First-principles data

CuGaSSe in I2_12_12_1, neutral sulfur monovacancy (V_S), 32-site supercell, all Δμ = 0 relative to the elemental phases
functional: PBE+D3(BJ)
remark: doubtful: it includes the strain energy of another functional's geometry
E_f: 3.04 eV

In3Ga2Al3N8 in P3m1, Si substituting for Ga (site 2 of 2), 1 in 6
functional: DFT (r2SCAN)
unit cell dimension a: 3.269 Å
cell parameter along the c axis: 21.60 Å
avg. dopant–NN distance (4 neighbors): 1.795 Å
relative change in volume per atom: -0.461 %

B3P2N in Cmc2_1
functional: DFT (LDA)
hole conductivity effective mass (directional harmonic mean): 0.561 m0

CuSnO2 in I4mm, (100) surface, 5.8 Å film
functional: DFT-PBEsol
work function φ: 4.93 eV

ordered PbSe0.5Te0.5 in P4/mmm
functional: PET-MAD-S 1.6 (machine-learned potential)
average volume per atom: 32.5 Å³/atom

HgZn5Te6 in Cm, (010) face, 13.0 Å thick layer
functional: HSE06@PBE
computed minimum direct energy gap: 2.030 eV

Sn3CSi8 in Cm
functional: DFT-PBEsol
remark: doubtful: the gap is so narrow that the bands may be inverted
conduction-band effective mass: 0.27 m0

Ga4Al2P5N in C2
functional: DFT-PBEsol
remark: doubtful
ε(0): 13.0

CaGa4O7 in C2/c, neutral gallium monovacancy (V_Ga) (site 2 of 2), 24-site supercell, all Δμ = 0 relative to the elemental phases
functional: DFT (r2SCAN)
E_f: 10.09 eV

MgIn2Se4 in R-3m, neutral indium self-interstitial (In_i), supercell of 28 atoms
functional: rev-vdW-DF2
maximum atomic displacement in the host lattice: 0.172 Å

CdGa4As4S in R3m, (11-20) face, 6.0 Å thick layer
functional: DFT-PBEsol
VBM depth below vacuum: 5.16 eV

zinc-blende MgO
functional: PBE+D3
average volume per atom: 12.1 Å³/atom
expt.: MgO (Fm-3m): volume = 9.31 Å³/atom (296 K, diffraction)

hexagonal GaP, (11-20) face, 7.7 Å thick layer
functional: HSE06@PBE
computed band gap: 2.43 eV
expt.: GaP (P63mc): band gap = 2.19 eV (nanostructure, film, 10 K, photoluminescence excitation)

Ga2Te2ClI in P2/m, atomically thin sheet, layer count 3
functional: HSE06@PBE
remark: doubtful
E_vac − E_CBM: 4.22 eV

Mo, (001) face, 11.0 Å thick layer
functional: MEAM (force field)
surface energy σ: 2.94 J/m^2
expt.: Mo (Im-3m): mean surface energy = 1.96 J/m² (solid-vapor, at the melting point)

GeO2 in P63/mmc
functional: DFT (LDA)
formation energy per atom: -1.49 eV per atom
expt.: GeO2 (hexagonal, P3121): formation enthalpy = -551 kJ/mol (298 K)